Q: What does PBEsol give for HfTiF6 in Fm-3m?
A: The density of electronic states g(E) within roughly 0.2 eV on either side of the Fermi level is 0.681 states/eV per atom, the spin polarization near the Fermi level is 100 % and the maximum local spin moment is 1.345 Bohr magnetons.

Task: estimate the LDA result for ZrNiSi2 in Pmn21.
Answer: density of electronic states g(E) within roughly 0.2 eV on either side of the Fermi level 0.301 states/eV per atom

Q: What does PBEsol+SOC give for Ir2CoAl4 in P4/mmm?
A: The density of electronic states g(E) within roughly 0.2 eV on either side of the Fermi level is 0.411 states/eV per atom, the maximum local spin moment is 0.482 Bohr magnetons and the largest orbital moment magnitude on any atom is 0.015 Bohr magnetons.

Task: estimate the WC result for YPt2Ge2 in P4/nmm (at 6 GPa).
Answer: density of electronic states g(E) within roughly 0.2 eV on either side of the Fermi level 0.483 states/eV per atom

Q: What does PBEsol+D3(BJ) give for half-Heusler MgCuSb (+3% biaxial strain in the (001) plane, other dimensions held)?
A: The density of electronic states g(E) within roughly 0.2 eV on either side of the Fermi level is 0.145 states/eV per atom and the strain energy is 16.61 meV/atom.

Q: What does r²SCAN give for Rh4Zn3Sn in I4/mmm?
A: The density of electronic states g(E) within roughly 0.2 eV on either side of the Fermi level is 0.300 states/eV per atom.

Task: estimate the r²SCAN+SOC result for Ti3HfCN3 in P4/mmm (+1.5% uniaxial strain along [110]).
Answer: density of electronic states g(E) within roughly 0.2 eV on either side of the Fermi level 0.384 states/eV per atom

Task: estimate the LDA result for FeB-type titanium monosilicide in Pnma (+1.2% shear strain between [001] and [100]).
Answer: density of electronic states g(E) within roughly 0.2 eV on either side of the Fermi level 0.320 states/eV per atom

Q: What does PBEsol give for V5CoSi2 in P-4m2 (+3.6% uniaxial strain along [110], other dimensions held)?
A: The density of electronic states g(E) within roughly 0.2 eV on either side of the Fermi level is 0.793 states/eV per atom, the strain energy is 17.11 meV/atom and the σ (uniaxial, tension positive) is 12.30 GPa.

Q: What does PBEsol give for MoNb9 in P4/mmm?
A: The density of electronic states g(E) within roughly 0.2 eV on either side of the Fermi level is 1.319 states/eV per atom.

Q: What does HSE06 give for Zr6SiAs2 in P-62m?
A: The density of electronic states g(E) within roughly 0.2 eV on either side of the Fermi level is 0.243 states/eV per atom.

Task: estimate the WC result for Sc2TiN3 in P-3m1.
Answer: density of electronic states g(E) within roughly 0.2 eV on either side of the Fermi level 0.232 states/eV per atom

Q: What does SCAN give for W2Mo3N5 in P-6m2?
A: The density of electronic states g(E) within roughly 0.2 eV on either side of the Fermi level is 0.579 states/eV per atom.

Task: estimate the PBEsol result for Nb4VCo5 in P4/mmm.
Answer: density of electronic states g(E) within roughly 0.2 eV on either side of the Fermi level 1.094 states/eV per atom

Q: What does PBEsol+SOC give for fct CoPt?
A: The density of electronic states g(E) within roughly 0.2 eV on either side of the Fermi level is 1.134 states/eV per atom, the maximum local spin moment is 1.770 Bohr magnetons and the largest orbital moment magnitude on any atom is 0.090 Bohr magnetons.
As measured, it has an ordered moment of 1.7 μB (for Co, on a powder).

Task: estimate the r²SCAN result for molybdenum in P63/mmc.
Answer: density of electronic states g(E) within roughly 0.2 eV on either side of the Fermi level 1.162 states/eV per atom, mean carrier speed at the Fermi energy 5.445 10⁵ m/s and energy relative to bcc 495.6 meV/atom